DFT results

Calculations on BiKMn (P4/nmm, no. 129) with PBE yield a volumetric mass density of 5.34 g/cc, a formation energy ΔE$_{cp}$ relative to the most competing phases of 156 meV atom⁻¹ and a cohesive energy (E$_{coh}$) of 2.53 eV/atom.
With r2SCAN, we obtain for Co$_{2}$InLuO$_{6}$ (Pmn2$_{1}$, no. 31) (spin polarisation off) a volumetric mass density of 8.49 g/cc and a cohesive energy (E$_{coh}$) of 5.36 eV/atom.
With r²SCAN+rVV10, we obtain for Cl$_{3}$GeNa (P2$_{1}$3, no. 198) a magnetization M of 0.00 μ_B/atom.
Calculations on P2H4S2 (C2/c) with r²SCAN+D4 yield a magnetization M of 0.00 μ_B/atom.
Calculations on Mn3HF5 (I41md) with r²SCAN+U yield a modulus of rigidity (G) of 28 GPa and an elastic modulus of 76 GPa.
Calculations on cotunnite-type titania with r2SCAN yield a modulus of rigidity (G) of 59 GPa and an elastic modulus of 158 GPa. In the lab, TiO2 (phase not stated) shows a shear modulus of 112 GPa (298 K, isotropic average from single-crystal elastic constants). In the lab, TiO2 (tetragonal) shows a Young's modulus of 287 GPa (polycrystal, 293 K).
Calculations on BiGe$_{2}$La$_{2}$ (P4/mbm, no. 127) with r2SCAN yield a cell volume per atom of 27.5 Å³ per atom.
Calculations on K$_{3}$S$_{2}$Tl (Pn$\bar{3}$m, no. 224) with r2SCAN yield a magnetization M of 0.00 μ_B/atom.
With r²SCAN+U, we obtain for BaNiO2 (Cmcm) a volumetric mass density of 6.03 g/cc and a formation energy ΔE$_{cp}$ relative to the most competing phases of 22 meV atom⁻¹.
Calculations on sodium hexafluorochromate(III) (Fm$\bar{3}$m, no. 225) with r²SCAN+U yield a cell volume per atom of 13.1 Å³ per atom. In the lab, Na3CrF6 (P21/c) shows a volume of 12.39 Å³/atom (diffraction).
Calculations on CoNbTe$_{2}$ (Cmce, no. 64) with r2SCAN yield a magnetization M of 0.00 μ_B/atom.
Calculations on NaLi2GdBi2 (P-3m1) with r2SCAN yield a magnetization M of 0.00 μ_B/atom.
With PBE, we obtain for rubidium tungstate (Fddd, no. 70) a calculated band gap E$_{g}$ of 4.42 eV.
With r2SCAN, we obtain for EuGa$_{2}$ (Cmmm, no. 65) a maximum local magnetic moment of 6.83 Bohr magnetons, a magnetization of 1.23 T, an unsigned degree of spin polarisation at E$_{F}$ of 80 % and an E(lowest non-FM order) − E(FM) of 17 meV per magnetic atom.
With r2SCAN, we obtain for Co$_{4}$LiY (F$\bar{4}$3m, no. 216) a magnetization M of 0.97 μ_B/atom.
Calculations on silicon dioxide (Pm, no. 6) with PBE yield a magnetization M of 0.00 μ_B/atom.